orthorhombic barium bromide in No. 62
functional: vdW-DF3-opt2
cell parameter a: 8.199 Å
b-axis lattice constant: 4.911 Å
c lattice constant: 9.899 Å
experiment: a = 8.276, b = 4.956, c = 9.919 Å (quoted from Brackett et al., on the paper's own axes)

α-lithium oxide
functional: r2SCAN+rVV10
cell parameter a: 4.562 Å
experiment: a = 4.62 Å (fluorite, X-ray diffraction)